Calculations on Ga2Se5 (C2/m) with r²SCAN+rVV10 yield an average volume per atom of 24.9 Å^3/atom.
With r²SCANh, we obtain for Ba2MnTiO5 (Ima2) an average volume per atom of 14.5 Å^3/atom.
In the lab, BaCuBi (P63/mmc) shows a volume of 30.43 Å³/atom (diffraction). Calculations on BaCuBi (P63/mmc) with DFT-r2SCAN yield an average volume per atom of 30.9 Å^3/atom.
Calculations on Zr(SeO4)2 (Pnma) with DFT-r2SCAN yield an average volume per atom of 13.2 Å^3/atom.
Calculations on BaPt6P2 (Pa-3) with DFT-r2SCAN yield an average volume per atom of 17.6 Å^3/atom.
With DFT-r2SCAN, we obtain for Hf2CuSi2 (C2/m) an average volume per atom of 15.8 Å^3/atom.
With DFT-r2SCAN, we obtain for LaSm2Co (Pnma) an average volume per atom of 28.0 Å^3/atom.
Calculations on YMg2In3 (Pmmm) with DFT-PBEsol yield an average volume per atom of 23.2 Å^3/atom.
With DFT-HSE06, we obtain for Li3LuO3 (R-3) an average volume per atom of 10.5 Å^3/atom.
With DFT-PBEsol, we obtain for Ti4SiN2 (Cmcm) an average volume per atom of 11.8 Å^3/atom.
With r²SCAN+U, we obtain for BaCrTeO6 (C2) an average volume per atom of 14.8 Å^3/atom.
Calculations on AcAgSe2 (P2_1/c) with DFT-r2SCAN yield an average volume per atom of 27.2 Å^3/atom.